Simulation summary

Within PET-OMat-S (machine-learned potential), the Ru-Ni-Ga compound Ru3NiGa2 (P-3m1, trigonal) (remark: without LO-TO splitting) is found to have a highest optical phonon frequency at Γ of 245 cm^-1.

Within BEEF-vdW, the calcium zirconium nitride CaZrN2 (R-3m, rhombohedral) (on the lattice of SrZrN2) (remark: without LO-TO splitting) is found to have a highest optical phonon frequency at Γ of 533 cm^-1.

TiSiO4 (Cmmm) was studied in AM05 (remark: without LO-TO splitting), where its highest optical phonon frequency at Γ equals 853 cm^-1.

the Ni-Co compound NiCo2 (Fd-3m, cubic) was studied in DFT-PBEsol (remark: without LO-TO splitting), where its highest optical phonon frequency at Γ equals 463 cm^-1.

Within rVV10, the hafnium zirconium tantalum sulfide HfZrTaS6 (Cm, monoclinic) (remark: without LO-TO splitting) is found to have a highest optical phonon frequency at Γ of 338 cm^-1.

the platinum lead phosphide Pt5PbP (P4/mmm, tetragonal) was studied in MACE-MPA-0 (machine-learned potential) (remark: without LO-TO splitting), where its highest optical phonon frequency at Γ equals 324 cm^-1.

Within DFT-PBEsol, the Ti-Cr-Mo compound Ti2CrMo (P4/mmm, tetragonal) (remark: without LO-TO splitting) is found to have a highest optical phonon frequency at Γ of 261 cm^-1.

Within DFT-r2SCAN, Ni3Li3Ga2 (Pmmm) (remark: without LO-TO splitting) is found to have a highest optical phonon frequency at Γ of 493 cm^-1.

ordered Al0.5Ga0.5 (R-3m, rhombohedral) (-0.5% biaxial strain in the (0001) plane) was studied in DFT (LDA) (remark: doubtful: the k-mesh, or the interpolation on it, may be too coarse; without LO-TO splitting), where its highest optical phonon frequency at Γ equals 259 cm^-1.

the Mg-In-Sn compound Mg3InSn4 (Pmmm, orthorhombic) was studied in PET-MAD-S 1.6 (machine-learned potential) (remark: without LO-TO splitting), where its highest optical phonon frequency at Γ equals 193 cm^-1.

the Hf-Pd-Ni-Al compound HfPdNiAl (F-43m, cubic) was studied in HISS (remark: without LO-TO splitting), where its highest optical phonon frequency at Γ equals 259 cm^-1.

CoNi2Zn (P4/mmm) was studied in DFT-PBEsol (remark: without LO-TO splitting), where its highest optical phonon frequency at Γ equals 280 cm^-1.

the Mg-Ni-Al compound MgNi2Al (P63/mmc, hexagonal) was studied in DFT (LDA) (remark: without LO-TO splitting), where its highest optical phonon frequency at Γ equals 373 cm^-1.

Within PET-OMat-S+D3(BJ) (machine-learned potential), C5H9NO3S (P1, triclinic) (remark: without LO-TO splitting) is found to have a highest optical phonon frequency at Γ of 3385 cm^-1. When it is measured, the highest zone-centre phonon is 3390 cm⁻¹ (FTIR).

Within PET-OMAD-S (machine-learned potential), Pd4Al3Ga3 (Pc) (remark: without LO-TO splitting) is found to have a highest optical phonon frequency at Γ of 328 cm^-1.

PdInSn (R3m) was studied in SevenNet-0 (machine-learned potential) (remark: without LO-TO splitting), where its highest optical phonon frequency at Γ equals 153 cm^-1.

Within BEEF-vdW, the Sc-Ta-Ru-In compound ScTaRuIn (P4mm, tetragonal) (remark: without LO-TO splitting) is found to have a highest optical phonon frequency at Γ of 216 cm^-1.

Within DFT-PBEsol, Pt5Ru (Cmmm) (remark: without LO-TO splitting) is found to have a highest optical phonon frequency at Γ of 202 cm^-1.

C2H2N2S2 (Pbca, orthorhombic) was studied in HSE06+D3(BJ) (remark: without LO-TO splitting), where its highest optical phonon frequency at Γ equals 3214 cm^-1.

the W-Cr compound W5Cr4 (I4/mmm, tetragonal) was studied in SevenNet-0 (machine-learned potential) (remark: without LO-TO splitting), where its highest optical phonon frequency at Γ equals 236 cm^-1.

Within PET-OMAD-S (machine-learned potential), the Pd-Al-Sn compound Pd3Al2Sn3 (R-3m, rhombohedral) (remark: without LO-TO splitting) is found to have a highest optical phonon frequency at Γ of 359 cm^-1.

Within DFT (LDA), LiAgGeN2 (P-4m2, tetragonal) (remark: without LO-TO splitting) is found to have a highest optical phonon frequency at Γ of 713 cm^-1.

Within SevenNet-l3i5 (machine-learned potential), Y4CGe2 (I4/mmm, tetragonal) (remark: without LO-TO splitting) is found to have a highest optical phonon frequency at Γ of 484 cm^-1.

the Ni-Au-In-Bi compound Ni3AuInBi (P-6m2, hexagonal) was studied in PET-OMat-S (machine-learned potential) (remark: without LO-TO splitting), where its highest optical phonon frequency at Γ equals 176 cm^-1.